Simulation summary

Ti4FeCo [No. 123]; r2SCAN + SOC; spin-only magnetisation: 0.17 T
Y12Fe6Sb [Im-3]; r2SCAN + SOC; spin-only magnetisation: 0.22 T
NbFeSn [No. 216]; r2SCAN + SOC; spin-only magnetisation: 0.21 T
C15b YMgNi4; r2SCAN + SOC; spin-only magnetisation: 0.07 T
MnNi2Zn2 [C2/m]; r2SCAN + SOC; spin-only magnetisation: 0.81 T
TiMnP [No. 62]; r2SCAN + SOC; spin-only magnetisation: 0.61 T
Rb2RhCl2F4 [No. 139]; r2SCAN + SOC; spin-only magnetisation: 0.06 T
HfCrRuGa [No. 216]; r2SCAN + SOC; spin-only magnetisation: 0.57 T
Re3Fe2 [No. 213]; r2SCAN + SOC; spin-only magnetisation: 0.68 T
half-Heusler MnPdSb [No. 216]; r2SCAN + SOC; spin-only magnetisation: 0.81 T; vs experimental value: saturation moment per atom = 1.32 μB (C1b)
MoCr3Ga2C2 [No. 156]; r2SCAN + SOC; spin-only magnetisation: 0.20 T
TlVHCl6 [P1]; r2SCAN + SOC; spin-only magnetisation: 0.05 T
ZrCoRhSn [F-43m]; r2SCAN + SOC; spin-only magnetisation: 0.35 T
YMo2Fe10 [No. 71]; r2SCAN + SOC; spin-only magnetisation: 1.52 T; vs experimental value: YMo2Fe10 (alloy, I4/mmm): saturation moment per atom = 0.9692 μB (5 K, magnetometry)
WCo3 [Pm-3m]; r2SCAN + SOC; spin-only magnetisation: 0.26 T
ZrMn3B2 [No. 191]; r2SCAN + SOC; spin-only magnetisation: 0.99 T